Computed values

Task: estimate the DFT-LDA result for rutile-type TiO₂ with 1 Sc on the Ti sublattice and 1 Cl on the O sublattice per 8-formula-unit cell (lowest-energy configuration in the search, zero-stress geometry, symmetry Cm, a ≤ b along the parent rutile axes) (remark: not checked against measurements).
Answer: cell parameter a 4.648 angstrom, lattice parameter b 4.656 angstrom, unit cell parameter c 2.993 angstrom, formula unit volume V_fu 32.33 Å^3 and largest cell-angle deviation Δθ_max from 90° 3.4 °

Q: What does RPBE give for delta′-Al₃Li (Pm-3m)?
A: The a-axis lattice constant is 4.0551 angstrom.
Experimentally, it has a = 4.01 Å (δ' (L1_2), precipitate in Al-Li alloys).

Q: What does r2SCAN+rVV10 give for the perovskite phase of LaYO₃ (Pnma (No. 62), unstressed, pseudo-cubic axes ordered a ≤ b ≤ c)?
A: The cell parameter a is 4.225 angstrom, the lattice parameter b is 4.225 angstrom, the unit cell parameter c is 4.245 angstrom and the formula unit volume V_fu is 75.74 Å^3.

Task: estimate the r²SCAN result for wurtzite AlN alloyed with Lu at 50% of the cation sites (zero pressure, one Al₂₄Lu₂₄N₄₈ SQS) (remark: not checked against measurements).
Answer: unit-cell parameter a 3.445 angstrom and c lattice parameter 5.109 angstrom

Q: What does GGA-PBEsol give for wurtzite GaN alloyed with Yb at 4.17% of the cation sites (zero pressure, one Ga₄₆Yb₂N₄₈ SQS) (remark: not checked against measurements)?
A: The unit-cell parameter a is 3.204 angstrom and the c lattice parameter is 5.205 angstrom.

Q: What does r2SCAN+rVV10 give for (Li, In)-codoped w-ZnO with Li on 25% and In on 25% of cation sites (zero pressure, one Zn₂₄Li₁₂In₁₂O₄₈ SQS) (remark: not checked against measurements)?
A: The unit-cell parameter a is 3.315 angstrom and the c lattice parameter is 5.076 angstrom.

Q: What does HSE give for polar orthorhombic (Pca21) ZrO2 with Ga on 3.12% of the cation sites, Sc on 3.12% of the cation sites and compensating vacancies on 1.56% of the O sites (stress-free, one quasi-random Zr30GaScO63 cell) (remark: not checked against measurements)?
A: The unit-cell parameter a is 5.257 angstrom, the lattice constant b is 5.051 angstrom and the c lattice parameter is 5.084 angstrom.

Q: What does RPBE give for full-Heusler LiRhGa₂?
A: The a-axis lattice constant is 6.136 angstrom.
When it is measured, a = 6 Å (single crystal, 295 K, single-crystal X-ray diffraction).

Task: estimate the r2SCAN+rVV10 result for the perovskite phase of SrTiO₃ ((110) film clamped to the lattice of SrNbO3, space group Cc, pseudocubic axes a ≤ b) (remark: not checked against measurements).
Answer: cell parameter a 3.929 angstrom, lattice parameter b 3.929 angstrom, unit cell parameter c 4.019 angstrom, formula unit volume V_fu 61.97 Å^3, average bond angle at the anions bridging octahedra 169.9 ° and largest cell-angle deviation Δθ_max from 90° 2.7 °

Q: What does GGA-PBEsol give for wurtzite AlN with B on 4.17% of the cation sites (stress-free, one quasi-random Al46B2N48 cell) (remark: not checked against measurements)?
A: The unit-cell parameter a is 3.091 angstrom and the c lattice parameter is 4.949 angstrom.

Task: estimate the GGA-PBEsol result for (Zn, Hf)-codoped w-AlN with Zn on 16.7% and Hf on 16.7% of cation sites ((0001) film, equibiaxial strain +1%, one SQS realization, cell contents Al₃₂Zn₈Hf₈N₄₈) (remark: not checked against measurements).
Answer: unit-cell parameter a 3.251 angstrom and c lattice parameter 5.002 angstrom

Q: What does GGA-PBEsol give for Ca+Si co-substituted GaN in the zinc blende structure (cation site fractions: Ca 25%, Si 25%) (zero pressure, one Ga₂₄Ca₁₂Si₁₂N₄₈ SQS) (remark: not checked against measurements)?
A: The unit-cell parameter a is 4.589 angstrom.

Q: What does r2SCAN+rVV10 give for ZrO₂ (polar orthorhombic, Pca2_1) with Y on 6.25% of cation sites and O-site vacancies of which 1.56% of O sites are compensating and 1.56% uncompensated (zero pressure, one Zr₃₀Y₂O₆₂ SQS) (remark: not checked against measurements)?
A: The unit-cell parameter a is 5.276 angstrom, the lattice constant b is 5.074 angstrom and the c lattice parameter is 5.105 angstrom.

Task: estimate the r²SCAN result for wurtzite ZnO with Ca on 50% of the cation sites (stress-free, one quasi-random Zn24Ca24O48 cell) (remark: not checked against measurements).
Answer: unit-cell parameter a 3.609 angstrom and c lattice parameter 4.991 angstrom

Task: estimate the DFT-LDA result for B3-type Ga₀.₇₅Sc₀.₂₅N with In at 12.5% cation-site occupancy (zero pressure, one Ga₃₀Sc₁₂In₆N₄₈ SQS) (remark: not checked against measurements).
Answer: unit-cell parameter a 4.602 angstrom

Task: estimate the r²SCAN result for GaN with 33.3% cation-site In doping in the layered-hexagonal (h-BN-type) phase, layers held planar (epitaxially strained to the (0001) plane of the wurtzite phase at 0% biaxial strain, single Ga₃₂In₁₆N₄₈ SQS) (remark: not checked against measurements).
Answer: unit-cell parameter a 3.304 angstrom and c lattice parameter 5.341 angstrom